rVV10 run on Ge₂SSe (space group P1) finished: bulk modulus = 29 GPa
PBE run on In₅GaP₆ (space group P31m) finished: bulk modulus = 62 GPa
MACE-MPA-0 (machine-learned potential) run on LiInSeTe (space group P3m1) finished: bulk modulus = 32 GPa
MACE-MPA-0 (machine-learned potential) run on Sr₂HfSnO₆ (space group C2/m) finished: bulk modulus = 150 GPa
PBE run on Ga3PAs2 (space group I-4m2) finished: bulk modulus = 68 GPa
PET-MAD-S 1.6+D3(BJ) (machine-learned potential) run on tribarium tungstate (space group R3̄) finished: bulk modulus = 94 GPa
SevenNet-l3i5 (machine-learned potential) run on Ti2NiSi6 (space group Immm) (remark: doubtful: it relaxed to a cell whose proportions differ from the given one's by over 8%) finished: bulk modulus = 129 GPa
vdW-DF2 run on Cd₂ZnTe₃ (space group I4̄m2) finished: bulk modulus = 30 GPa
PET-OMat-S (machine-learned potential) run on Ba2FeTeO6 (space group Fm-3m) finished: bulk modulus = 111 GPa
SevenNet-0 (machine-learned potential) run on LiAgH₂O₂ (space group Pma2) (remark: doubtful: it relaxed to a cell whose proportions differ from the given one's by over 8%) finished: bulk modulus = 29 GPa
MACE-MPA-0 (machine-learned potential) run on Si₃C₂Ge (space group P3m1) finished: bulk modulus = 113 GPa
PBE run on Cu2InGaO4 (space group P-3m1) finished: bulk modulus = 130 GPa
MACE-MPA-0 (machine-learned potential) run on Cd8Se2Te3S3 (space group Pm) finished: bulk modulus = 41 GPa
PBE run on GaAlAsSb (space group P3m1) finished: bulk modulus = 52 GPa
PET-MAD-S 1.6 (machine-learned potential) run on In5GaP3As3 (space group Cm) finished: bulk modulus = 61 GPa
PET-OMat-S+D3(BJ) (machine-learned potential) run on AlGa₄As₅ (space group I4̄) finished: bulk modulus = 68 GPa
PET-OMAD-S (machine-learned potential) run on Cd4SSe2Te (space group P3m1) finished: bulk modulus = 49 GPa
PBEsol+D3(BJ) run on gallium antimonide finished: bulk modulus = 58 GPa; vs expt.: bulk modulus = 56.5 GPa
PBEsol run on wurtzite ZnO (space group P63mc) finished: bulk modulus = 146 GPa; vs expt.: bulk modulus = 143 GPa
r²SCAN run on Al₄P₂AsSb (space group P4̄2m) finished: bulk modulus = 76 GPa
r²SCAN run on palladium sulfide (space group P6₃mc) finished: bulk modulus = 89 GPa
PET-MAD-S 1.6 (machine-learned potential) run on Ga₃Al₂N₂As₃ (space group Imm2) finished: bulk modulus = 96 GPa
PET-MAD-S 1.6 (machine-learned potential) run on ω-Zr (space group P6/mmm) finished: bulk modulus = 88 GPa; vs expt.: bulk modulus = 104 GPa (ultrasonic interferometry at 6.9-10.9 GPa)
PET-OMAD-S (machine-learned potential) run on Ti2HfCN2 (space group P3m1) finished: bulk modulus = 249 GPa